Calculated properties

Formula	Space group	Case	Theory	Calculated smallest direct gap [eV]	observed
Pb2SeTe	R3m	(11-20) surface, 8.7 Å film	HSE06	1.949	bulk PbSe0.5Te0.5 (alloy, Fm-3m): band gap = 0.3 eV (300 K, optical gap)
In5NAs3Sb	R3m	(11-20) surface, 6.3 Å film	r²SCAN	0.826	-
orthorhombic LaTaN₂O(010) surface	Pmc2₁, No. 26	11.3 Å thick layer	r2SCAN+D3(BJ)	2.061	bulk LaTaN2O (alloy, Imma): band gap = 2.0 eV (optical measurement)
monoclinic BaTiO₃(001) surface	P2₁/m, No. 11	18.9 Å thick layer	HSE06	5.355	bulk BaTiO3 (tetragonal, P4mm): smallest direct gap = 3.13 eV (single crystal, 298 K, from k^2 extrapolation, optical absorption edge)
tetragonal BeZnGe₂As₄(100) surface	I4̄, No. 82	8.3 Å thick layer	HSE06	1.187	-
tetragonal RbLi₂F₃	I4/mmm, No. 139	-	HSE06	9.503	-
tetragonal ordered ZnS₀.₈Te₀.₂(100) surface	I4̄, No. 82	13.0 Å thick layer	HSE06	2.666	-
Al2PAs	Pca21	(100) surface, 6.8 Å film	HSE06	2.730	-
tetragonal GaAl₂P₂Sb(100) surface	I4̄m2, No. 119	4.0 Å thick layer	HSE06	2.005	-
tetragonal AgAlSe₂(101) surface	P4₂/m, No. 84	4.3 Å thick layer	HSEsol	3.252	bulk AgAlSe2 (I-42d): band gap = 2.55 eV
Cs3VO2S2	Imm2	-	HISS	3.849	-
monoclinic Cu₂ZrSSeTe(001) surface	C2/m, No. 12	7.0 Å thick layer	HSE06	1.006	-
BeO	P63/m	(0001) surface, 8.3 Å film	SCAN	6.686	bulk BeO (wurtzite, P63mc): band gap = 10.6 eV
orthorhombic MgCdZnTe₃(010) surface	Imm2, No. 44	8.9 Å thick layer	HSE06	2.630	-
ScCuSe₂	-	thin film exposing the (110) face, slab thickness of about 11 Å, surface indexed in the ordered cell	HSE06	2.074	-
rhombohedral Mg₂Pb₃S₃Se₂(112̄0) surface	R3̄m, No. 166	8.0 Å thick layer	HSE06	2.591	-